{"compound": "Sr2PAt", "space_group": "R-3m", "method": "HSE06 hybrid DFT", "theoretical band gap [eV]": 2.40}
{"compound": "Ni2Cu2Sn", "space_group": "I4mm", "method": "HISS", "theoretical band gap [eV]": 0.00}
{"compound": "SrPbC4N4S4", "space_group": "C2", "method": "r2SCAN meta-GGA", "lowest optical phonon at the zone centre (negative if imaginary) [cm⁻¹]": 36.65}
{"compound": "Nb2Mo3", "space_group": "R-3m", "method": "HSE06 hybrid DFT", "volume [Å³ per atom]": 16.3}
{"compound": "SrRuRhSi2", "space_group": "I-4m2", "method": "DFT (PBEsol)", "phonon-limited resistivity at 300 K [μΩ cm]": 19.0}
{"compound": "CuPt", "space_group": "P4/mmm", "method": "r2SCAN+SOC", "density of states within about 0.2 eV of the Fermi level [states/eV per atom]": 0.905}
{"compound": "ZrTiZn4", "space_group": "F-43m", "method": "PET-OMat-S (machine-learned potential)", "bulk modulus [GPa]": 101}
{"compound": "wurtzite BeO", "space_group": "P63mc", "system": "+2% biaxial strain in the (10-10) plane", "method": "r2SCAN meta-GGA", "theoretical band gap [eV]": 8.10, "experiment": "unstrained BeO (wurtzite, P63mc): band gap 10.6 eV"}